Computed values

derived from the RPA on formation and cohesion (on r2SCAN's orbitals) gives orthorhombic perovskite yttrium indate a random-phase approximation (RPA) formation energy E_f normalized per O atom of -4.75 eV.

hybrid DFT (HSE06) gives NaCuS2 in Pnnm a calculated bandgap of 1.38 eV.

r2SCAN+rVV10 predicts that Sr₂Ca₂As₂O in I4/mmm has a net magnetic moment μ of 0.00 μB/atom.

AFQMC on cohesion (with the RPA's size correction) predicts that chalcopyrite copper gallium ditelluride has an AFQMC cohesive energy of 3.206 eV/atom and a proportion of the cohesion energy arising from correlation effects of 52 %. When it is measured, the cohesive energy is 3.239 eV per atom (heat of atomization).

HSEsol gives the calcium zinc antimonide CaZn₂Sb₂ in P3̄m1 an average volume per atom of 24.9 Å³ per atom. Experiment gives it a volume of 25.50 Å³/atom (diffraction).

diffusion Monte Carlo on cohesion (with LDA's fixed nodes) predicts that elemental silicon has an E_coh (DMC) of 4.63 eV/atom. When it is measured, the cohesive energy is 4.63 eV per atom (experimental).

DFT (r2SCAN) predicts that the hafnium molybdenum carbide Hf₂Mo₂C₃ in C2/m has a net magnetic moment μ of 0.00 μB/atom.

DFT (r2SCAN) gives FeRh₃Al₄ intermetallic in P4/mmm an average volume per atom of 12.9 Å³ per atom.